Simulation summary

| compound | symmetry | case | functional | theoretical E_g [eV] | experimental value |
|---|---|---|---|---|---|
| CrN (chromium mononitride) | I4/mmm, #139 | (001) plane strained biaxially by +1.2% | PBEsol | 0.00 | - |
| RbAgO | I4/mmm, #139 | (001) plane strained biaxially by -0.5% | HSE06@PBE | 3.00 | - |
| BaSnO2S | P4/mmm, #123 | at 8 GPa | PBE+D3 | 0.00 | - |
| SnO2 (stannic oxide) | I-4, #82 | - | HSEsol | 3.79 | SnO2 (P42/mnm): band gap 3.6 eV (300 K, optical) |